{"compound": "chalcopyrite zinc germanium phosphide", "space_group": "I-42d", "system": "start: r²SCAN", "method": "G0W0@r2SCAN", "minimum direct band gap Eg (G0W0 on r2SCAN) [eV]": 2.09, "G₀W₀/r²SCAN gap difference Eg(direct) − Eg(fundamental) [eV]": 0.08, "experiment": "smallest direct gap = 2.39 eV (300 K, reflectance spectra)"}
{"compound": "Bi2ZrO4S", "space_group": "P4/mmm", "method": "HSE06", "calculated Eg [eV]": 1.55}
{"compound": "Ga2Ge2SeS", "space_group": "R3m", "method": "r2SCAN+D4", "cell volume per atom [A^3/atom]": 23.2}
{"compound": "half-Heusler zirconium nickel tin", "space_group": "F-43m", "system": "temperature: 300", "method": "Boltzmann equation in PET-MAD, on a structure that the potential relaxed and DFT didn't", "mean lattice thermal conductivity κL at room temperature (BTE, machine learning potential) [W/(m K)]": 14.30, "largest principal value of the lattice thermal conductivity tensor at room temperature (machine learning interatomic potential, phonon BTE) [W/(m K)]": 14.30, "lowest principal lattice thermal conductivity (LTC) at room temperature from a phonon BTE calculation with a machine learning potential (MLP) [W/(m K)]": 14.30, "max/min LTC anisotropy at room temperature (MLIP-BTE)": 1.00, "κL,avg (300 K, isotopically pure, BTE, MLIP) [W/(m K)]": 15.23, "average phonon broadening relative to mode frequency at room temperature from the BTE with a machine-learning force field [%]": 0.69, "experiment": "thermal conductivity = 8.8 W/(m K) (300 K)"}
{"compound": "CsAsS", "space_group": "C2/m", "system": "(001)-oriented surface", "method": "r2SCAN+rVV10", "specific surface energy [J m-2]": 0.24}
{"compound": "Zn4SbTe2I", "space_group": "I-42m", "system": "temperature: 900, bands: hse06, carriers: electrons, doping: 19", "method": "strained cells' stresses (r2SCAN)", "longitudinal elastic modulus (AMSET input) [GPa]": 67}
{"compound": "Sc2PbN", "space_group": "P63/mmc", "method": "PBEsol", "net magnetization [μ_B/atom]": 0.00}
{"compound": "delafossite silver gallium oxide", "space_group": "R-3m", "method": "r2SCAN", "ρ [g cm⁻³]": 7.27, "decomposition energy ΔEd (compound minus competing phases) [meV per atom]": -63, "cohesive energy per atom [eV/atom]": 4.27}